Computed values

When zinc(II) sulfide (space group P3m1, no. 156) (-1% biaxial strain in the (11-20) plane) is calculated with Stillinger-Weber (force field), the volume is 19.6 Å³ per atom. Measurements on unstrained ZnS (8-layer polytype, P63mc) find a volume of 19.71 Å³/atom (diffraction).
We ran PET-OMat-S (machine-learned potential) on Ta2Nb2GeSi (space group P4mm) and found that its volume is 17.0 Å³ per atom.
When TiPdNiGa (space group F-43m, no. 216) is calculated with GGA-PBEsol, the volume is 13.6 Å³ per atom.
We ran GGA-PBEsol on K2PdO2 (space group Immm, no. 71) and found that its volume is 15.8 Å³ per atom.
When H2InI2Br3 (space group P1, no. 1) is calculated with PBEsol+D3(BJ), the volume is 27.4 Å³ per atom.
We ran HISS+SOC on In4As2NP (space group Cm, no. 8) and found that its volume is 23.5 Å³ per atom.
We ran r²SCAN on K2SnSeTe (space group P21/m, no. 11) and found that its volume is 39.4 Å³ per atom.
When SnGe3C2 (space group P3m1, no. 156) (at 5 GPa) is calculated with GGA-PBEsol, the volume is 16.1 Å³ per atom.
When MgHgS2 (space group P-4m2, no. 115) (-1% uniaxial strain along [100]) is calculated with revM06, the volume is 24.1 Å³ per atom.
We ran r²SCAN on isoferroplatinum (FePt3) (+0.8% biaxial strain in the (001) plane) (remark: not the ground state) and found that its volume is 14.8 Å³ per atom. When unstrained FePt3 (Pm-3m) is measured, the volume is 14.42 Å³/atom (diffraction).
We ran DFT-LDA on NbNiSn (space group F-43m, no. 216) and found that its volume is 17.0 Å³ per atom.
When Mo6RuNi (space group Pm-3, no. 200) is calculated with MACE-MPA-0 (machine-learned potential), the volume is 14.8 Å³ per atom.
When LaPtSi (space group Fdd2, no. 43) is calculated with HSE, the volume is 22.1 Å³ per atom.
When Ag2HgGeTe4 (space group I-4, no. 82) is calculated with r²SCAN, the volume is 32.3 Å³ per atom.
When monoclinic silver(I) carbonate (-0.75% biaxial strain in the (010) plane) is calculated with GGA-PBEsol, the volume is 12.2 Å³ per atom. As measured, unstrained Ag2CO3 (P21/m) has a volume of 12.57 Å³/atom (diffraction).
When Pd5Ge (space group C2/m) is calculated with GGA-PBEsol, the volume is 14.6 Å³ per atom.
We ran DFT-LDA on In5AlAs6 (space group P3m1, no. 156) and found that its volume is 26.4 Å³ per atom.
When MgZn2Te3 (space group Pmn21) is calculated with r²SCAN, the volume is 30.2 Å³ per atom.
We ran HISS on InAs (space group P63/mmc) and found that its volume is 22.8 Å³ per atom. In the lab, InAs (F-43m) shows a volume of 27.79 Å³/atom (diffraction).
We ran r²SCAN on PdCuZn (space group I4mm, no. 107) and found that its volume is 13.2 Å³ per atom.
When LiZrNO (space group P-6m2, no. 187) is calculated with DFT-LDA, the volume is 11.7 Å³ per atom.
When cobalt phosphosulphide (space group Pmn21, no. 31) (+1% uniaxial strain along [100]) is calculated with MS-PBEl, the volume is 13.5 Å³ per atom.
When B7N4P3 (space group I-4m2, no. 119) (at 3 GPa) is calculated with r²SCAN, the volume is 8.1 Å³ per atom.
We ran r2SCAN+D3(BJ)-ATM on K5NaO2Po (space group P4/mmm, no. 123) and found that its volume is 31.4 Å³ per atom.
When AlB2-type zirconium boride (space group P6/mmm, no. 191) (-1.6% uniaxial strain along [1-100]) is calculated with SCAN+rVV10, the volume is 10.1 Å³ per atom. Measurements on unstrained ZrB2 (P6/mmm) find a volume of 10.18 Å³/atom (diffraction).
When nickel(II) stannate (space group R-3, no. 148) (-1.5% uniaxial strain along [11-20]) is calculated with r²SCAN, the volume is 11.0 Å³ per atom.
When CuAgHgSiTe4 (space group I-4, no. 82) is calculated with GGA-PBEsol, the volume is 28.9 Å³ per atom.
When Ga3AlN2Sb2 (space group Cm, no. 8) is calculated with PET-OMAD-S (machine-learned potential), the volume is 19.8 Å³ per atom.
We ran PET-OMat-S (machine-learned potential) on Ti2W2N3 (space group I4/mmm, no. 139) and found that its volume is 10.8 Å³ per atom.
We ran MS2 on BaGeAs (space group P-6m2, no. 187) and found that its volume is 28.6 Å³ per atom.
When Cd2Zn3Se3Te2 (space group R3m, no. 160) (-0.5% biaxial strain in the (11-20) plane) is calculated with PET-OMat-S (machine-learned potential), the volume is 28.3 Å³ per atom.
We ran vdW-DF2 on Nb4Co (space group Fmmm, no. 69) and found that its volume is 17.6 Å³ per atom.